First-principles data

| Compound | Space group | Case | experiment | Method | Remark | Result |
|---|---|---|---|---|---|---|
| GdVO4 | I41/amd | Ge substituting for O, 1 in 24 | - | HSE06 | doubtful | calculated widest gap near the Fermi level 1.637 eV |
| In₅Al₃N₈ | Pm | S substituting for N (S_{N}) (site 1 of 6), 1 in 16 | - | HSE06 | - | calculated widest gap near the Fermi level 1.699 eV; calculated gap between filled and empty levels 0.000 eV |
| orthorhombic LaGaO₃ | - | Al substituting for Ga (Al_{Ga}), 12.5% Al | undoped LaGaO3 (orthorhombic perovskite, Pnma): band gap 4.4 eV | HSE06 | - | calculated widest gap near the Fermi level 5.653 eV; calculated gap between filled and empty levels 5.653 eV |
| stannite Cu₂ZnGeTe₄ | - | Hg substituting for Cu (Hg_{Cu}), 1 in 8 | - | HSE06 | doubtful | calculated widest gap near the Fermi level 0.260 eV |
| SnGa₄S₇ | Pc | - | band gap 3.1 eV (monoclinic) | HSE06 | - | calculated widest gap near the Fermi level 3.288 eV; calculated gap between filled and empty levels 3.288 eV |
| CsRbCd2P2 | P-3m1 | Sb substituting for P, 1 in 8 | - | r²SCAN+rVV10 | - | calculated widest gap near the Fermi level 0.491 eV; calculated gap between filled and empty levels 0.491 eV |
| In₃Ga₅P₈ | Fmm2 | Si substituting for Ga (Si_{Ga}) (site 3 of 4), 10% Si | - | LDA | - | calculated widest gap near the Fermi level 0.976 eV; calculated gap between filled and empty levels 0.000 eV |
| GaTaO4 | Pnc2 | - | GaTaO4 (P2/c): band gap 4.61 eV (powder, diffuse reflectance) | DD-r²SCANH | - | calculated widest gap near the Fermi level 5.887 eV; calculated gap between filled and empty levels 5.887 eV |
| rhombohedral InSe | - | Au substituting for In (Au_{In}) (site 2 of 2), 7.14% Au | undoped InSe (γ, R3m): band gap 1.29 eV | r2SCAN | - | calculated widest gap near the Fermi level 0.360 eV; calculated gap between filled and empty levels 0.233 eV |
| MgV₂O₆ | C2/m | H substituting for O (H_{O}) (2-fold site), 1 in 36 | - | HISS | doubtful: this method may have relaxed the cell to another structure than the given one | calculated widest gap near the Fermi level 3.627 eV; calculated gap between filled and empty levels 3.627 eV |
| MgCd₃Hg₃Te₇ | Cm | Se substituting for Te (Se_{Te}) (site 2 of 7), 1 in 21 | - | r2SCAN | - | calculated widest gap near the Fermi level 0.292 eV; calculated gap between filled and empty levels 0.292 eV |
| Ag₂Cr₂SiS₆ | C2/m | Br substituting for S (Br_{S}) (3-fold site), 1 in 18 | - | HSE06 | not the ground state | calculated widest gap near the Fermi level 1.568 eV; calculated gap between filled and empty levels 0.000 eV; net spin moment of the cell 17 μB; largest spin moment on one atom 2.964 μB |